orthorhombic Rb3AuBr2 (No. 71) by DD-r2SCANH => theoretical energy band gap 5.19 eV
trigonal GeSi2 (No. 164), -0.5% biaxial strain in the (0001) plane by DFT-PBEsol => theoretical energy band gap 0.40 eV
tetragonal Hf2Ge (No. 140), -1% biaxial strain in the (001) plane by MN15-L => theoretical energy band gap 0.00 eV [experimental value: unstrained Hf2Ge (I4/mcm): band gap = 0 eV (metallic, no gap)]
Rb2BaCd2O4 (C2/m) by DFT (LDA) => theoretical energy band gap 1.33 eV
NaSnBr3 (Cmc21), +1.5% biaxial strain in the (010) plane, other dimensions held by DFT-HSE06 => theoretical energy band gap 3.01 eV
rhombohedral Na2PbHgCl6 (No. 146), +1.5% uniaxial strain along [1-100] by DFT-HSE06 => theoretical energy band gap 3.35 eV
hexagonal W3VC4 (No. 187) by DFT-HSE06 => theoretical energy band gap 0.00 eV
tetragonal Sc4IrAu (No. 123), on the lattice of Ti4IrAu by DFT-HSE06 => theoretical energy band gap 0.00 eV
triclinic ordered Ta0.75Nb0.25AsO (No. 1) by HSE03 => theoretical energy band gap 0.00 eV
trigonal MgZn2S3 (No. 156), at 1 GPa by r2SCAN-L => theoretical energy band gap 2.70 eV
NaCuF2 (R-3m) by GW (G0W0 from HSE06) => theoretical energy band gap 5.08 eV
δ-GaSe by evGW0@r2SCAN => theoretical energy band gap 1.93 eV [experimental value: GaSe (P63mc): band gap = 3.5 eV (film, 1 layer, 77 K, scanning tunnelling spectroscopy)]
tetragonal HfCd (No. 129) by DFT-HSE06 => theoretical energy band gap 0.00 eV
ScPtZn (I4mm) by DFT-HSE06 => theoretical energy band gap 0.00 eV
KAg2PS4 (I-42m) by DFT-HSE06 => theoretical energy band gap 2.44 eV [experimental value: band gap = 2.92 eV (powder, optical absorption edge)]
monoclinic Mn2VO4 (No. 12), on the lattice of Zn2VO4 by HISS (remark: doubtful) => theoretical energy band gap 2.77 eV
Fe2Ni3Au (P4/mmm) by PBEsol+SOC => theoretical energy band gap 0.00 eV
tetragonal LiSr2AgO4 (No. 123), +3% uniaxial strain along [001], other dimensions held by DFT-HSE06 => theoretical energy band gap 2.30 eV
monoclinic ordered Zn0.5Cd0.5Se0.75Te0.25 (No. 6) by DFT-r2SCAN => theoretical energy band gap 0.65 eV
Al2AsSb (P-4m2), -2.4% biaxial strain in the (001) plane by SCAN+rVV10 => theoretical energy band gap 0.91 eV
monoclinic MgCdZnS3 (No. 8) by DFT-PBEsol => theoretical energy band gap 1.96 eV
tetragonal ordered CaSn0.5Si0.5As2 (No. 82) by HISS => theoretical energy band gap 2.05 eV
trigonal NaInGeF6 (No. 149), on the lattice of NaInSnF6 by r2SCAN0+SOC => theoretical energy band gap 5.98 eV
tetragonal AlSb (No. 136), -1% uniaxial strain along [110] by DFT-HSE06 => theoretical energy band gap 1.26 eV [experimental value: unstrained AlSb (F-43m): band gap = 1.6 eV (300 K)]